| crystal | space group | method | remark | energy of formation [eV per atom] | experimental value |
|---|---|---|---|---|---|
| germanium(IV) sulfide-II | - | LDA | doubtful: it relaxed to a cell whose proportions differ from the given one's by over 8% | -0.4 | GeS2 (P21/c): formation enthalpy -125 kJ/mol (at 298 K, by fluorine bomb calorimetry) |
| BaPdGa | P63/mmc, No. 194 | vdW-DF2 | - | -0.7 | - |
| Mn3CrGa2 | Amm2, No. 38 | MACE-MPA-0 (machine-learned potential) | - | -0.1 | - |
| MgYCoCu3 | R3m, No. 160 | r2SCAN | - | -0.1 | - |